r2SCAN gives ScTi4N5 (space group Immm) a volume per atom of 10 Å3/atom.
r2SCAN+rVV10 gives Ga2S (space group P-3m1, No. 164) a volume per atom of 18 Å3/atom.
r2SCAN gives La4N3F (space group Pm-3m, No. 221) a volume per atom of 18 Å3/atom.
r2SCAN predicts that KPd2Pb2 (space group I4/mmm) has a volume per atom of 27 Å3/atom.
r2SCAN predicts that rock-salt YbP has a volume per atom of 22 Å3/atom. When it is measured, the volume is 21.39 Å³/atom (diffraction).
r2SCAN predicts that Tm3Fe2Ge3 (space group Cmcm) has a volume per atom of 19 Å3/atom.
r2SCAN predicts that Ba6SnNb4O18 (space group R-3m, No. 166) has a volume per atom of 14 Å3/atom.
r2SCAN+rVV10 predicts that Li2TiAs2 (space group P-3m1, No. 164) has a volume per atom of 17 Å3/atom.
r2SCAN+rVV10 predicts that TlAlF4 (space group P4/mmm, No. 123) has a volume per atom of 14 Å3/atom. Experiment gives it a volume of 13.87 Å³/atom (diffraction).
r2SCAN+U predicts that MnSb4O12 (space group P2, No. 3) has a volume per atom of 12 Å3/atom.
HSE06 predicts that Mg2HgCdSe4 (space group I-42m) has a volume per atom of 28 Å3/atom.
r2SCAN gives Nb2Te2Se (space group C2/m, No. 12) a volume per atom of 24 Å3/atom.
HSE06+D3 predicts that LiSbS2 (space group R-3, No. 148) has a volume per atom of 20 Å3/atom.
HSE06 gives Ca4Ta2O9 (space group P21/c, No. 14) a volume per atom of 13 Å3/atom.
r2SCAN gives Cu2TiTe3 (space group C2/m, No. 12) a volume per atom of 24 Å3/atom. Experiment gives it a volume of 23.34 Å³/atom (diffraction).
r2SCAN predicts that Ga2SiTe (space group I-42d, No. 122) has a volume per atom of 26 Å3/atom.
r2SCAN+rVV10 predicts that HgZnTeS (space group R3m) has a volume per atom of 27 Å3/atom.
rev-vdW-DF2 gives Sb4O5Br2 (space group P21/c) a volume per atom of 21 Å3/atom. As measured, it has a volume of 20.61 Å³/atom (293 K, diffraction).
r2SCAN+rVV10 predicts that Li2SnSe3 (space group Cc, No. 9) has a volume per atom of 25 Å3/atom. In the lab, it shows a volume of 25.08 Å³/atom (173 K, diffraction).
HSE06 gives T2-MgAl2C2 (space group P-3m1) a volume per atom of 11 Å3/atom. In experiments on it, the volume is 11.49 Å³/atom (298 K, diffraction).
r2SCAN+rVV10 predicts that CuIn2PSe2 (space group I-4m2, No. 119) has a volume per atom of 25 Å3/atom.
r2SCAN+rVV10 gives ordered CdSe0.2S0.8 (space group P21, No. 4) a volume per atom of 26 Å3/atom.
r2SCAN predicts that LaPt2Ge2 (space group P21/c, No. 14) has a volume per atom of 20 Å3/atom.
r2SCAN+rVV10 predicts that PaCl4F (space group I4/m, No. 87) has a volume per atom of 28 Å3/atom.
r2SCAN+rVV10 gives PbGe3 (space group P-4m2, No. 115) a volume per atom of 27 Å3/atom.
HSEsol predicts that BaMgF4 (space group Cmc21) has a volume per atom of 14 Å3/atom. When it is measured, the volume is 14.43 Å³/atom (10 K, diffraction).
r2SCAN predicts that Ba3CoN3 (space group P63/m) has a volume per atom of 23 Å3/atom.
r2SCAN+U predicts that BaV4O9 (space group P4/n, No. 85) has a volume per atom of 15 Å3/atom. Experimentally, BaV4O9 (P2/c) has a volume of 11.67 Å³/atom (150 K, diffraction).
r2SCAN gives TiNb4Mo3 (space group Pmmm, No. 47) a volume per atom of 17 Å3/atom.
HSEsol gives CaTi(BO3)2 (space group R-3, No. 148) a volume per atom of 10 Å3/atom.
r2SCAN+rVV10 gives As2TeSe2 (space group R-3m, No. 166) a volume per atom of 25 Å3/atom.
r2SCAN0 predicts that Cs2LiGa3F12 (space group R-3m, No. 166) has a volume per atom of 15 Å3/atom.